Calculated properties

Calculations on hexagonal SnIrTh (P-62m) with r²SCAN yield a magnetic moment per atom of 0.0 μB per atom. Experimentally, SrGa2Te4 (I4/mcm) has a band gap of 0.93 eV (powder, 295 K, diffuse reflectance). Calculations on SrGa2Te4 (I422) with HSE yield a computed smallest direct gap of 1.35 eV, a density of 5.25 g/cc and an E<sub>hull</sub> (compound itself excluded from the hull) of 14 meV atom⁻¹. With GGA-PBE, we obtain for rhombohedral ordered Hf<sub>0.5</sub>Ti<sub>0.5</sub>C (R-3m) a V/N of 11 Å³ per atom. With r²SCAN, we obtain for PaIr2BeSi (I4mm) a magnetic moment per atom of 0.1 μB per atom. With r2SCAN+rVV10, we obtain for antiperovskite AuK<sub>3</sub>O a computed smallest direct gap of 0.71 eV. With r2SCAN, of the electrons alone, at long wavelengths, we obtain for orthorhombic SrCl<sub>2</sub>O<sub>4</sub> (Amm2) a refractive index of 1.678 and an optical birefringence of 0.283. Calculations on CsCl-type ZnLa (at: M) with r2SCAN, harmonic yield a min. optical phonon freq. at Γ (DFT-r2SCAN, neg. if imag.) of 117 cm-1, a max. phonon frequency at q = 0 (r2SCAN, without NAC) of 117 cm-1, a softest cell-doubling zone-boundary phonon in r2SCAN (imaginary frequencies given as negative) of -14 cm-1, a frequency of the most unstable phonon mode from r2SCAN (negative, or 0 if all modes are stable) of -14 cm-1, a highest lattice vibrational frequency from the r2SCAN meta-GGA of 124 cm-1 and a lowest phonon frequency at the M point (r2SCAN, negative if imaginary) of -14 cm-1. With r²SCAN, we obtain for ScAg4 (I4/m) an electrical resistivity at 300 K of 10 μΩ-cm. Calculations on tetragonal AuBaH (P4/nmm) with r2SCAN+rVV10 yield a V/N of 24 Å³ per atom. With r2SCAN, of the electrons alone, at long wavelengths, we obtain for tetragonal AcOBr (P4/nmm) an optical birefringence of 0.031 and a refractive index of 2.031. Calculations on tetragonal Al<sub>2</sub>NiZr<sub>5</sub> (I4/mcm) with r2SCAN+rVV10 yield a V/N of 20 Å³ per atom. Calculations on cubic perovskite NbBaO<sub>3</sub> (Pm-3m) with GGA-PBEsol yield a logarithmically averaged phonon energy ħω_log of 36.8 meV and an electron–phonon coupling constant times mean square phonon energy of 432 meV². Calculations on LiBa2GaO4 (Cmc21) with r²SCAN yield a Raman shift of the most intense peak of 672 cm-1, a Raman scattering efficiency of the strongest peak above 50 cm⁻¹ of 33.4 10⁻⁹ per cm and steradian, a total Raman scattering efficiency above 50 cm⁻¹ (excluding LO modes) of 290.6 10⁻⁹ per cm and steradian, an integrated intensity of the strongest Raman peak relative to the total above 50 cm⁻¹ (LO modes excluded) of 12 % and an ω<sub>max</sub>(Γ) without LO-TO splitting of 698 cm-1. In experiments on ScS (Fm-3m), the superconducting temperature is 4.8 K (by specific heat, on a polycrystal). Calculations on hexagonal ScS (P6<sub>3</sub>/mmc) with anisotropic Eliashberg theory in PBEsol yield a superconducting critical temperature T<sub>c</sub> (anisotropic Migdal–Eliashberg) of 0.1 K. Calculations on rhombohedral CoTe<sub>2</sub> (R-3m) with phonons alone in r2SCAN, at 300 K yield a mean free path of conduction electrons at 300 K with the r2SCAN meta-GGA of 4.7 nm. Calculations on rhombohedral KAsF<sub>6</sub> (R-3) with r2SCAN+rVV10 yield a magnetic moment per atom of 0.0 μB per atom. Calculations on monoclinic MgS<sub>2</sub>C<sub>2</sub>N<sub>2</sub> (P2<sub>1</sub>/c) with r²SCAN yield an ε<sub>∞</sub> of 3.36, a frequency of the lowest-lying optic mode at the zone centre of 43 cm-1 and a maximum phonon frequency ω<sub>max</sub> at Γ (with NAC) of 2127 cm-1. With r²SCAN, we obtain for trigonal Ga<sub>2</sub>NbTi<sub>3</sub> (P-3m1) a largest atom-resolved magnetic moment of 0.32 μB, a net magnetization of 0.05 T, a magnitude of the spin polarization at the Fermi level of 31 % and an energy advantage of parallel spin alignment over the best alternative arrangement of 3 meV per magnetic atom. With isotropic Eliashberg theory in PBEsol, we obtain for cubic HgAu<sub>4</sub>Na (F-43m) an isotropic Eliashberg T<sub>c</sub> of 0.1 K. Calculations on rhombohedral Pt<sub>2</sub>RbSe<sub>3</sub> (R-3m) with r2SCAN+rVV10 with independent particles and r2SCAN+rVV10's gap, where absorption reaches 1 per μm yield a photon energy at which the absorption coefficient reaches 1 μm⁻¹ of 1.26 eV. Calculations on cubic PdLi<sub>2</sub>P (F-43m) with r²SCAN yield a magnetic moment per atom of 0.0 μB per atom. Calculations on tetragonal GaInMgTe<sub>4</sub> (I-4) with r2SCAN+rVV10 with independent particles and r2SCAN+rVV10's gap, where absorption reaches 1 per μm yield a photon energy at which the absorption coefficient reaches 1 μm⁻¹ of 1.27 eV. With HSE, we obtain for Sn2TeI2 (R-3m) a computed band gap E<sub>g</sub> of 1.3 eV. As measured, Li3BN2 (P42/mnm) has a volume of 9.45 Å³/atom (diffraction). With r2SCAN+rVV10, we obtain for α-Li<sub>3</sub>BN<sub>2</sub> a V/N of 9 Å³ per atom. With HSE06+D3, we obtain for Ruddlesden-Popper ZrBa<sub>2</sub>O<sub>4</sub> (I4/mmm) an E<sub>f</sub> of -3.3 eV per atom. With r2SCAN with spin-orbit coupling, we obtain for SrCaSn (Pnma) (temperature: 300, doping: 18) a conductivity effective mass m<sub>c</sub>* at an electron concentration of 10¹⁸ cm⁻³ and 300 K of 0.26 m0, a (S²σ)_max for electron doping (CRTA, τ = 10 fs, T = 300 K) of 3.5 μW/(cm K²), an n-type PF_max (best axis, 300 K, τ = 10 fs) of 9.5 μW/(cm K²), a conductivity mass m<sub>cond</sub> at 300 K and a hole density of 10¹⁸/cm³ of 0.58 m0, a p-type PF_max (300 K, τ = 10 fs) of 5.3 μW/(cm K²) and a maximum p-type power factor along the best axis at 300 K (τ = 10 fs) of 11.8 μW/(cm K²). Calculations on tetragonal Ga<sub>4</sub>GeS<sub>4</sub> (I-4) with HSE yield a computed band gap E<sub>g</sub> of 2.9 eV. Measurements on FeH (P63/mmc) find an ordered moment of 2.2 μB (powder, for Fe). Measurements on FeH (ε' (double hcp), P63/mmc) find a saturation moment per atom of 1.1 μB (0 K, approximate, x about 1). With r²SCAN, we obtain for cubic FeH (F-43m) a largest atom-resolved magnetic moment of 2.38 μB, a net magnetization of 2.04 T, a magnitude of the spin polarization at the Fermi level of 56 % and an energy advantage of parallel spin alignment over the best alternative arrangement of 63 meV per magnetic atom. Calculations on monoclinic Cr<sub>2</sub>MnSe<sub>4</sub> (C2/m) with HSE yield a computed smallest direct gap of 1.32 eV. Calculations on hexagonal GeNbS<sub>2</sub> (P6<sub>3</sub>/mmc) (wavelength: 633, thickness: 10) with GGA-PBE yield a C*<sub>ab</sub> of 4, a flat-surface absorptance averaged over the solar spectrum of 53 %, a T<sub>vis</sub> (10 nm film) of 36 % and a spectral width of the hyperbolic region of 0.28 eV. Calculations on rhombohedral GaGeS (R-3m) with r²SCAN yield a magnetic moment per atom of 0.0 μB per atom. Calculations on 3R-MoSeS (R3m) with HSE yield a computed smallest direct gap of 2.02 eV.